Task: estimate the DFT (r2SCAN) result for TaVIr$_2$O$_8$ (Immm) (remark: without LO-TO splitting).
Answer: maximum zone-center phonon frequency (no LO-TO splitting) 827 1/cm

Task: estimate the CAM-B3LYP+SOC result for CsAgPo (P4/nmm) (+3% biaxial strain in the (001) plane) (remark: without LO-TO splitting).
Answer: maximum zone-center phonon frequency (no LO-TO splitting) 77 1/cm

Task: estimate the DFT (r2SCAN) result for SrPb5Te6 (C2/m) (at 4.5 GPa) (remark: without LO-TO splitting).
Answer: maximum zone-center phonon frequency (no LO-TO splitting) 147 1/cm

Q: What does DFT (r2SCAN) give for PbSnTe2 (R3m) (+1.2% uniaxial strain along [1-100]) (remark: without LO-TO splitting)?
A: The maximum zone-center phonon frequency (no LO-TO splitting) is 138 1/cm.
When unstrained Pb0.5Sn0.5Te (alloy, cubic rocksalt, Fm-3m) is measured, the highest zone-centre phonon is 41.13 cm⁻¹ (300 K, inelastic neutron scattering).